According to r2SCAN, indium monosulfide (InS) [Fm-3m] has a volume of 22.3 Å³/atom. As measured, InS (Pnnm) has a volume of 23.29 Å³/atom (diffraction).
At the PBE level, Cd4MgTe5 [I-4m2] shows a hole mass (harmonic mean over directions) of 0.222 m_e.
According to r2SCAN, FeMnNi2 [I-4m2] (biaxial ε∥ = +3.6%, (001) plane) (remark: not the ground state) has a density of states within about 0.2 eV of the Fermi level of 0.406 states/eV per atom, a mean Fermi velocity of 4.775 10⁵ m/s, a spin polarisation near the Fermi level of -29.24 % and a largest spin moment on one atom of 3.550 μB.
At the CHGNet 0.3.0 (machine-learned potential) level, CsCl-type thallium(I) chloride shows a volume of 29.4 Å³/atom. Experiment gives TlCl (Pm-3m) a volume of 29.68 Å³/atom (diffraction).
According to PBE, GaAlN2 [Pmc21] has a volume of 11.2 Å³/atom.
At the MACE-MPA-0 (machine-learned potential) level, AlRh2 [I4/mmm] shows a lowest optical phonon at the zone centre (negative if imaginary) of 107.3 cm⁻¹.
According to SevenNet-l3i5 (machine-learned potential), VFeSb [F-43m] has a shear modulus (Hill average) of 30.04 GPa, a Young's modulus (Hill average) of 85.98 GPa, an elastic constant C11 of 308.1 GPa, an elastic constant C12 of 157.2 GPa, an elastic constant C44 of 14.39 GPa and a Poisson's ratio (Hill average) of 0.431.
At the LDA level, PtSSe3V [P3m1] (biaxial ε∥ = +1.6%, (0001) plane) shows a density of states within about 0.2 eV of the Fermi level of 0.428 states/eV per atom, a spin polarisation near the Fermi level of 71.59 % and a largest spin moment on one atom of 1.184 μB.
At the revPBE+U level, FeO6RuSr2 [P4/mmm] shows a net moment of 0.78 μB/atom.
At the MACE-MPA-0 (machine-learned potential) level, Al3O6Sc [R3] shows a lowest optical phonon at the zone centre (negative if imaginary) of 225.6 cm⁻¹.
At the PBEsol level, As2OSr4 [I4/mmm] ([110] axis strained by +3%, remaining dimensions unchanged) shows a lowest optical phonon at the zone centre (negative if imaginary) of 42.69 cm⁻¹.
At the SevenNet-l3i5 (machine-learned potential) level, PbVO2Se [P4/mmm] shows a shear modulus (Hill average) of 32.92 GPa, a Young's modulus (Hill average) of 85.89 GPa, an elastic constant C11 of 190.1 GPa, an elastic constant C12 of 163.9 GPa, an elastic constant C13 of 42.54 GPa and an elastic constant C33 of 43.98 GPa.